crystal  symmetry  method  result  measured
Li2PdH2  I4/mmm, No. 139  r²SCAN  K0 48 GPa  -
(001) Pd3B surface  C2/m, No. 12  r²SCAN  surface energy σ 1.35 J/m^2  -
(10-11) AgScS2 surface  R3m, No. 160  r²SCAN+rVV10  surface energy σ 0.69 J/m^2  -
BaAu2S2  I41/amd  HSE  theoretical lowest direct bandgap 2.59 eV; volumetric mass density 7.20 g/cm3; formation energy ΔEcp relative to the most competing phases -56 meV atom⁻¹  band gap = 2.49 eV